Calculated properties

We ran PBEsol on rock-salt LiBr (Fm-3m) (at 15 GPa) and found that its lattice constant a is 4.929 angstrom, its mass density is 4.818 g/cm^3, its average nearest-neighbor distance is 2.464 angstrom, its minimum distance from Li to its nearest neighbors is 2.464 angstrom, its d_max from Li to its first coordination shell is 2.464 angstrom and its volume change is -24.38 %. As measured, LiBr (NaCl structure, Fm-3m) at ambient pressure has a = 5.49 Å (x-ray diffraction) and a density of 3.464 g/cm³.
We ran PBEsol on trigonal Pt2Ga3 (P-3m1) ((0001) in-plane biaxial strain of +0.75%) and found that its lattice constant a is 4.275 angstrom, its lattice parameter c is 5.178 angstrom, its mass density is 12.14 g/cm^3, its average nearest-neighbor distance is 2.521 angstrom, its minimum distance from Ga to its nearest neighbors is 2.500 angstrom and its d_max from Ga to its first coordination shell is 3.082 angstrom. Experimentally, unstrained Pt2Ga3 (D5_13, P-3m1) has a = 4.22, c = 5.17 Å.
We ran PBEsol on NaCl-type hafnium(IV) carbide and found that its lattice constant a is 4.607 angstrom, its mass density is 12.94 g/cm^3, its average nearest-neighbor distance is 2.304 angstrom, its minimum distance from C to its nearest neighbors is 2.304 angstrom and its d_max from C to its first coordination shell is 2.304 angstrom. In experiments on it, a = 4.638 Å and the density is 12.7 g/cm³ (cubic).
We ran PBEsol on rhombohedral TiSiC2 (R3m) ((0001) in-plane biaxial strain of -1%) and found that its lattice constant a is 3.142 angstrom, its lattice parameter c is 16.09 angstrom, its mass density is 3.621 g/cm^3, its average nearest-neighbor distance is 1.924 angstrom, its minimum distance from C to its nearest neighbors is 1.903 angstrom and its d_max from C to its first coordination shell is 2.073 angstrom.